Calculated properties

r²SCAN gives monoclinic ordered Na0.5Li0.5VO3 [C2/c, No. 15] a volume of 12.5 Å³/atom. When it is measured, the volume is 13.27 Å³/atom (diffraction). r²SCAN predicts that trigonal Al7K2 [P-3m1, No. 164] has a volume of 22.4 Å³/atom. r²SCAN gives tetragonal Pb15Hg26Se11 [P4/mmm, No. 123] a volume of 27.7 Å³/atom. r2SCAN+rVV10 gives ThTiBr4Cl4 [C2] a volume of 30.9 Å³/atom. r2SCAN+rVV10 predicts that trigonal TiLi2Br6 [P-31m, No. 162] has a volume of 24.1 Å³/atom. r2SCAN+rVV10 predicts that rhombohedral Bi2Pb3Se6 [R-3m, No. 166] has a volume of 28.9 Å³/atom. PBEsol gives IrSn [P213] a volume of 17.2 Å³/atom. In the lab, IrSn (P63/mmc) shows a volume of 19.05 Å³/atom (diffraction). HSE06 predicts that orthorhombic ThBaS3 [Cmcm, No. 63] has a volume of 28.8 Å³/atom.